* HfTiO4 (hafnium titanate) (P21, No. 4), uniaxial [001] strain of +3%: r²SCAN lattice constant a 4.953 Å, lattice constant b 4.977 Å, lattice constant c 5.288 Å, density 7.503 g/cm³, mean distance to the nearest neighbour 1.980 Å, shortest distance from O to its first shell of neighbours 1.866 Å [experimental value: unstrained HfTiO4 (Pbcn): density = 7.21 g/cm³]
* NiIrRu2Si8 (R3m, No. 160), 5 GPa: PBE lattice constant a 3.833 Å, lattice constant c 40.78 Å, density 6.506 g/cm³, mean distance to the nearest neighbour 2.389 Å, shortest distance from Ir to its first shell of neighbours 2.397 Å, longest distance from Ir to its first shell of neighbours 2.517 Å
* NbTaC2 (C2/m, No. 12), uniaxial [001] strain of -0.8%: r²SCAN lattice constant a 10.51 Å, lattice constant b 3.168 Å, lattice constant c 5.441 Å, density 11.09 g/cm³, mean distance to the nearest neighbour 2.226 Å, shortest distance from Ta to its first shell of neighbours 2.222 Å
* SnSSe (Cm, No. 8), biaxial ε∥ = -1%, (001) plane: r2SCAN+D3(BJ) lattice constant a 13.66 Å, lattice constant b 3.707 Å, lattice constant c 9.002 Å, density 5.212 g/cm³, mean distance to the nearest neighbour 2.611 Å, shortest distance from S to its first shell of neighbours 2.574 Å
* CdZnCa4Li2 (R-3m, No. 166), biaxial ε∥ = +1.5%, (0001) plane: PBEsol lattice constant a 5.411 Å, lattice constant c 25.92 Å, density 2.667 g/cm³, mean distance to the nearest neighbour 3.223 Å, shortest distance from Ca to its first shell of neighbours 3.165 Å, longest distance from Ca to its first shell of neighbours 3.792 Å
* Cd3SeTe2 (C222, No. 21), biaxial ε∥ = -3%, (100) plane: r²SCAN lattice constant a 4.686 Å, lattice constant b 7.384 Å, lattice constant c 9.958 Å, density 6.471 g/cm³, mean distance to the nearest neighbour 2.752 Å, shortest distance from Se to its first shell of neighbours 2.693 Å
* Ge5Si3 (P3m1, No. 156): PBEsol lattice constant a 3.943 Å, lattice constant c 12.94 Å, density 4.265 g/cm³, mean distance to the nearest neighbour 2.406 Å, shortest distance from Ge to its first shell of neighbours 2.396 Å, longest distance from Ge to its first shell of neighbours 2.473 Å
* Ga2In2SeTe3 (Fmm2, No. 42), biaxial ε∥ = -1.5%, (100) plane: r²SCAN lattice constant a 7.100 Å, lattice constant b 11.58 Å, lattice constant c 11.46 Å, density 5.859 g/cm³, mean distance to the nearest neighbour 2.866 Å, shortest distance from In to its first shell of neighbours 2.617 Å
* Sn3GeSi2N8 (Pm, No. 6), biaxial ε∥ = -0.75%, (001) plane: PBE lattice constant a 8.271 Å, lattice constant b 3.183 Å, lattice constant c 8.400 Å, density 5.101 g/cm³, mean distance to the nearest neighbour 1.851 Å, shortest distance from Sn to its first shell of neighbours 1.985 Å
* GeSiO4 (P21, No. 4): PBEsol lattice constant a 4.999 Å, lattice constant b 5.038 Å, lattice constant c 7.036 Å, density 3.087 g/cm³, mean distance to the nearest neighbour 1.665 Å, β of the conventional cell 90.21 °
* ilmenite sodium antimonate, biaxial ε∥ = -1.2%, (0001) plane: PBE lattice constant a 5.320 Å, lattice constant c 16.37 Å, density 4.786 g/cm³, mean distance to the nearest neighbour 2.070 Å, shortest distance from Sb to its first shell of neighbours 2.005 Å, longest distance from Sb to its first shell of neighbours 2.035 Å [experimental value: unstrained NaSbO3 (brizziite, R-3): a = 5.301, c = 15.932 Å, density = 4.95 g/cm³ (calculated from X-ray cell)]
* In2Sc5N7 (C2/m, No. 12), biaxial ε∥ = +1.6%, (010) plane: PBEsol lattice constant a 14.17 Å, lattice constant b 3.182 Å, lattice constant c 7.913 Å, density 5.544 g/cm³, mean distance to the nearest neighbour 2.246 Å, shortest distance from Sc to its first shell of neighbours 2.212 Å
* MoWS4 (P-6m2, No. 187), biaxial ε∥ = +1.5%, (0001) plane: PBE+D3(BJ) lattice constant a 3.199 Å, lattice constant c 12.06 Å, density 6.341 g/cm³, mean distance to the nearest neighbour 2.414 Å, shortest distance from W to its first shell of neighbours 2.417 Å, longest distance from W to its first shell of neighbours 2.417 Å
* AlGaIn2P4 (Cm, No. 8), biaxial ε∥ = -2%, (001) plane: r²SCAN lattice constant a 13.04 Å, lattice constant b 3.929 Å, lattice constant c 7.070 Å, density 4.178 g/cm³, mean distance to the nearest neighbour 2.393 Å, shortest distance from Ga to its first shell of neighbours 2.350 Å
* Ag2ZnC4N4S4 (C2/c), +1.5% uniaxial strain along [100]: PBEsol lattice constant a 19.76 Å, lattice constant b 7.703 Å, lattice constant c 7.945 Å, density 2.832 g/cm³, mean distance to the nearest neighbour 1.528 Å, shortest distance from C to its first shell of neighbours 1.176 Å
* WZ gallium(III) arsenide: PBEsol lattice constant a 4.010 Å, lattice constant c 6.609 Å, density 5.218 g/cm³, mean distance to the nearest neighbour 2.461 Å, shortest distance from Ga to its first shell of neighbours 2.461 Å, longest distance from Ga to its first shell of neighbours 2.472 Å [experimental value: a = 3.989, c = 6.564 Å (powder); GaAs (F-43m): density = 5.3169 g/cm³ (single crystal, 298 K)]
* V2PbBaSe6 (P-6m2, No. 187), 2 GPa: PBE lattice constant a 6.862 Å, lattice constant c 5.808 Å, density 6.451 g/cm³, mean distance to the nearest neighbour 2.682 Å, shortest distance from V to its first shell of neighbours 2.489 Å, longest distance from V to its first shell of neighbours 2.503 Å
* In2Au3 (P-3m1, No. 164), biaxial ε∥ = -1%, (0001) plane: PBE lattice constant a 4.648 Å, lattice constant c 5.810 Å, density 12.53 g/cm³, mean distance to the nearest neighbour 2.814 Å, shortest distance from In to its first shell of neighbours 2.792 Å, longest distance from In to its first shell of neighbours 3.377 Å [experimental value: unstrained In2Au3 (P-3m1): a = 4.537, c = 5.659 Å (X-ray diffraction)]
* Al3B5N8 (C2, No. 5), biaxial ε∥ = +1.5%, (100) plane: rev-vdW-DF2 lattice constant a 11.08 Å, lattice constant b 4.732 Å, lattice constant c 5.555 Å, density 2.889 g/cm³, mean distance to the nearest neighbour 1.552 Å, shortest distance from B to its first shell of neighbours 1.457 Å
* MoV3O6 (R3, No. 146), biaxial ε∥ = +0.8%, (0001) plane: r²SCAN (remark: doubtful) lattice constant a 5.014 Å, lattice constant c 14.26 Å, density 5.534 g/cm³, mean distance to the nearest neighbour 1.978 Å, shortest distance from O to its first shell of neighbours 1.955 Å, longest distance from O to its first shell of neighbours 2.123 Å
* TiIn2MgN4 (P-6m2, No. 187): PBEsol lattice constant a 3.520 Å, lattice constant c 9.831 Å, density 5.633 g/cm³, mean distance to the nearest neighbour 2.070 Å
* CoAgCuAl (I-4m2), +1% biaxial strain in the (001) plane: PBEsol lattice constant a 3.696 Å, lattice constant c 7.662 Å, density 8.166 g/cm³, mean distance to the nearest neighbour 2.613 Å, shortest distance from Ag to its first shell of neighbours 2.613 Å, longest distance from Ag to its first shell of neighbours 2.662 Å
* NiPS3 (nickel thiophosphate) (C2/m, No. 12), biaxial ε∥ = -1%, (001) plane: r2SCAN+rVV10 lattice constant a 5.741 Å, lattice constant b 9.946 Å, lattice constant c 6.639 Å, density 3.401 g/cm³, mean distance to the nearest neighbour 2.105 Å, shortest distance from P to its first shell of neighbours 2.023 Å [experimental value: NiPS3 (C2/m): a = 5.808, b = 10.095, c = 6.63 Å (powder X-ray diffraction, on the paper's own axes)]
* Cu2YBaO5 (P4/mmm, No. 123), biaxial ε∥ = -1.5%, (001) plane: r²SCAN lattice constant a 3.804 Å, lattice constant c 7.557 Å, density 6.580 g/cm³, mean distance to the nearest neighbour 2.075 Å, shortest distance from Cu to its first shell of neighbours 1.932 Å, longest distance from Cu to its first shell of neighbours 2.022 Å